DFT results

r2SCAN meta-GGA predicts that tetragonal cesium tetrachloropalladate(II) in P4/mmm, no. 123 has a volume per atom of 37.7 Å³/atom. In experiments on Cs2PdCl4 (P4/mmm), the volume is 36.76 Å³/atom (diffraction). r2SCAN meta-GGA predicts that trigonal lithium calcium chromium oxide (Li2CaCr2O8) in P-3, no. 147 has a volume per atom of 14.0 Å³/atom. r2SCAN meta-GGA predicts that monoclinic platinum tantalum selenide (PtTa2Se7) in C2/m, no. 12 has a volume per atom of 23.7 Å³/atom. r2SCAN+rVV10 gives orthorhombic sodium platinum arsenide (Na2PtAs2) in Cmcm, no. 63 a volume per atom of 21.9 Å³/atom.